Task: estimate the DFT-r2SCAN result for the (001) surface plane of Sb2O2(SO4) (space group No. 15).
Answer: surface formation energy 0.2 J m-2

Q: What does r2SCAN+U give for infinite-layer SrCuO2 (space group P4/mmm)?
A: The computed band gap is 0.7 eV.
Experiment gives SrCuO2 (Cmcm) a band gap of 1.42 eV (single crystal, 300 K, polarized absorption).

Q: What does DFT-r2SCAN give for ordered HgAs1.5P0.5 (space group No. 5)?
A: The lattice contribution to the thermal conductivity at 300 K, maximized over direction (Boltzmann equation, r2SCAN functional) is 2.44 W/m·K.

Task: estimate the DFT-r2SCAN result for VO2 (space group I-4m2).
Answer: calculated density 4.01 g/cc, energy relative to competing phases 197 meV per atom, cohesive energy Ec 5.89 eV/atom and DOS at the Fermi level 0.39 per eV per atom
Experimentally, VO2 (P21/c) has a density of 4.65 g/cm³. Experimentally, VO2 (monoclinic, P21/c) has a cohesive energy of 5.9241 eV per atom (0 K).

Task: estimate the DFT-r2SCAN result for MgTiN2 (space group I-42d).
Answer: calculated density 3.33 g/cc and cohesive energy Ec 5.44 eV/atom

Q: What does DFT-r2SCAN give for ordered Zr0.5Ti0.5 (space group No. 59) (remark: the magnetic order is undecided)?
A: The net magnetic moment μ is 0.0 μ_B/atom.

Q: What does r2SCAN+rVV10 give for InSnSiAs (space group R3m)?
A: The bulk modulus is 62 GPa.

Task: estimate the DFT-r2SCAN result for AgZn3 (space group No. 62).
Answer: net magnetic moment μ 0.0 μ_B/atom

Task: estimate the DFT-r2SCAN result for ZnSiO3 (space group No. 161).
Answer: computed band gap 4.6 eV

Q: What does DFT-r2SCAN give for Ba6CeO8 (space group No. 225)?
A: The computed band gap is 2.6 eV.

Q: What does DFT-r2SCAN give for the (112) Sc4Tc2AlSi surface (space group No. 123)?
A: The surface formation energy is 1.6 J m-2.

Task: estimate the HSE06 with spin-orbit coupling where it matters, over all directions result for LiLuZn2Te4 (space group No. 160).
Answer: effective mass of electrons 0.48 m_e

Q: What does DFT-r2SCAN give for the (100) surface of ScNiAs (space group F-43m) (no spin)?
A: The surface formation energy is 1.6 J m-2.

Task: estimate the DFT-r2SCAN result for Bi2GaO6 (space group P42/mnm).
Answer: lowest principal plasma energy 2.58 eV, ratio of the two largest principal plasma energies (smaller/larger) 1, fraction of incident solar radiation absorbed by a flat surface 76 %, luminous transmittance in daylight (10 nm film) 89 %, negative of the ratio of the real to the imaginary part of the permittivity at 633 nm 0.00 and reflectance R at λ = 633 nm 11 %

Task: estimate the DFT-r2SCAN result for BiIn2S4 (space group No. 126).
Answer: bulk modulus 19 GPa

Task: estimate the DFT-HSE06 result for Sb2Te3 (space group C2/m).
Answer: computed direct gap Eg^dir 0.78 eV